DFT results

At the HSE06 level, CaGa$_2$As$_2$O$_7$ (No. 155) shows an a of 5.186 Å and a unit-cell edge length c of 23.73 Å. According to r2SCAN, Mg-site In (In$_{Mg}$) in MgY$_4$AuZn$_2$ (No. 166) (1/4 substitution) has an a of 5.130 Å, a unit-cell edge length c of 25.08 Å, a mean dopant–neighbour distance over the 14 closest atoms of 3.354 Å and a volume change per atom of -0.022 %. At the r2SCAN level, Ga8P3As3Sb2 (Amm2) shows an a of 4.033 Å, a b of 8.068 Å and a unit-cell edge length c of 22.79 Å. According to r2SCAN, Ta-site Mn (Mn$_{Ta}$) in tantalum monophosphide (No. 109) (25% Mn substitution) has an a of 3.293 Å, a unit-cell edge length c of 11.44 Å, a mean dopant–neighbour distance over the 6 closest atoms of 2.509 Å and a volume change per atom of -1.478 %. At the r2SCAN level, Na substituting for Nb in LiNbO2 (P63/mmc) (1 in 8) shows an a of 2.929 Å, a unit-cell edge length c of 10.33 Å, a mean dopant–neighbour distance over the 6 closest atoms of 2.207 Å and a volume change per atom of 0.824 %. At the r2SCAN level, Ba$_8$ZnGa$_2$ (No. 12) shows an a of 21.04 Å, a b of 5.842 Å, a unit-cell edge length c of 8.099 Å, a volumetric mass density of 4.536 g/cm³, a mean nearest-neighbour (NN) spacing of 3.439 Å and a lattice angle β of the conventional cell of 106.6 degrees. At the r2SCAN level, Au substituting for Ni in Sc2RuNi (P4/mmm) (1 in 8) shows an a of 3.216 Å, a unit-cell edge length c of 6.262 Å, a mean dopant–neighbour distance over the 8 closest atoms of 2.828 Å and a volume change per atom of 1.543 %. According to r2SCAN, LaCuIn$_2$ (No. 63) has an a of 4.474 Å, a b of 11.42 Å, a unit-cell edge length c of 7.385 Å, a volumetric mass density of 7.604 g/cm³, a mean nearest-neighbour (NN) spacing of 2.831 Å and a minimum atomic pair distance r$_{min}$ of 2.719 Å. According to r2SCAN, Nb5Ga2Sb (I4/mcm) has an a of 6.801 Å and a unit-cell edge length c of 12.21 Å. According to r2SCAN+D3(BJ), IrNiSe$_4$ (No. 12) has an a of 11.79 Å, a b of 3.628 Å, a unit-cell edge length c of 6.264 Å, a volumetric mass density of 8.262 g/cm³, a mean nearest-neighbour (NN) spacing of 2.414 Å and a lattice angle β of the conventional cell of 121.8 degrees. At the r2SCAN level, Ti substituting for Al in Co2AlSi2 (P-3m1) (1 in 6) shows an a of 3.908 Å, a unit-cell edge length c of 4.591 Å, a mean dopant–neighbour distance over the 6 closest atoms of 2.378 Å and a volume change per atom of 0.907 %. According to HSE06, Cu substituting for Mn in MnBiVO5 (P1) (1 in 4) has an a of 5.324 Å, a b of 7.070 Å, a unit-cell edge length c of 7.022 Å, a mean dopant–neighbour distance over the 6 closest atoms of 2.145 Å and a volume change per atom of -0.243 %. According to r2SCAN, V2MoB6 (P6/mmm) has an a of 5.229 Å and a unit-cell edge length c of 3.079 Å. At the r2SCAN level, Te-site I (I$_{Te}$) (5-fold site) in Na$_2$PtTe$_2$ (No. 36) (1/12 substitution) shows an a of 3.947 Å, a b of 11.49 Å, a unit-cell edge length c of 12.19 Å, a mean dopant–neighbour distance over the 2 closest atoms of 2.783 Å and a volume change per atom of 0.653 %. At the r2SCAN level, Nb substituting for Al in delafossite AgAlO2 (R-3m) (1 in 13) shows an a of 2.891 Å, a unit-cell edge length c of 18.84 Å, a mean dopant–neighbour distance over the 6 closest atoms of 1.998 Å and a volume change per atom of 3.196 %. At the HSE06 level, O-site P (P$_{O}$) (site 15 of 15) in Al$_{10}$Ge$_2$O$_{19}$ (No. 36) (1/38 substitution) shows an a of 5.866 Å, a b of 30.95 Å, a unit-cell edge length c of 7.817 Å, a mean dopant–neighbour distance over the 3 closest atoms of 2.358 Å and a volume change per atom of 2.359 %. Experiment gives RuN2 (Pnnm) a = 4.073, b = 4.888, c = 2.707 Å (on the paper's own axes). According to PBEsol, marcasite-type ruthenium dinitride has an a of 4.061 Å, a b of 4.858 Å, a unit-cell edge length c of 2.673 Å, a volumetric mass density of 8.128 g/cm³, a mean nearest-neighbour (NN) spacing of 1.575 Å and a minimum atomic pair distance r$_{min}$ of 1.341 Å. At the r2SCAN level, Ge-site Sn (Sn$_{Ge}$) in wurtzstannite Cu$_2$HgGeS$_4$ (1/4 substitution) shows an a of 7.741 Å, a b of 6.593 Å, a unit-cell edge length c of 6.349 Å, a mean dopant–neighbour distance over the 4 closest atoms of 2.423 Å and a volume change per atom of 1.775 %. According to HSE06, Cu-site Hf (Hf$_{Cu}$) in beta-CuCNS (No. 160) (1/8 substitution) has an a of 3.889 Å, a unit-cell edge length c of 16.68 Å, a d$_{avg}$ (doped site to nearest atom) of 2.055 Å and a volume change per atom of 1.624 %. According to HSE06, Cs$_2$CdPb (No. 63) has an a of 12.24 Å, a b of 8.957 Å, a unit-cell edge length c of 7.162 Å, a volumetric mass density of 4.953 g/cm³, a mean nearest-neighbour (NN) spacing of 3.497 Å and a mean interatomic distance between cesium and its 15 nearest neighbouring atoms of 4.410 Å. At the r2SCAN level, Hf-site Zr (Zr$_{Hf}$) in ScHfP$_2$ (No. 141) (1/8 substitution) shows an a of 5.257 Å, a unit-cell edge length c of 10.56 Å, a mean dopant–neighbour distance over the 6 closest atoms of 2.648 Å and a volume change per atom of 0.280 %. According to r2SCAN, ZrNiCuAl (P-6m2) has an a of 4.143 Å, a unit-cell edge length c of 8.004 Å, a volumetric mass density of 6.713 g/cm³, a mean nearest-neighbour (NN) spacing of 2.523 Å and a minimum atomic pair distance r$_{min}$ of 2.459 Å. According to PBEsol, CoNiCu$_6$ (No. 160) has an a of 2.497 Å, a unit-cell edge length c of 49.18 Å, a volumetric mass density of 9.360 g/cm³, a mean nearest-neighbour (NN) spacing of 2.477 Å and a minimum atomic pair distance r$_{min}$ of 2.418 Å. According to r2SCAN, VW$_3$CN$_3$ (No. 156) has an a of 2.851 Å, a unit-cell edge length c of 11.23 Å, a volumetric mass density of 13.79 g/cm³, a mean nearest-neighbour (NN) spacing of 2.152 Å and a minimum atomic pair distance r$_{min}$ of 2.120 Å.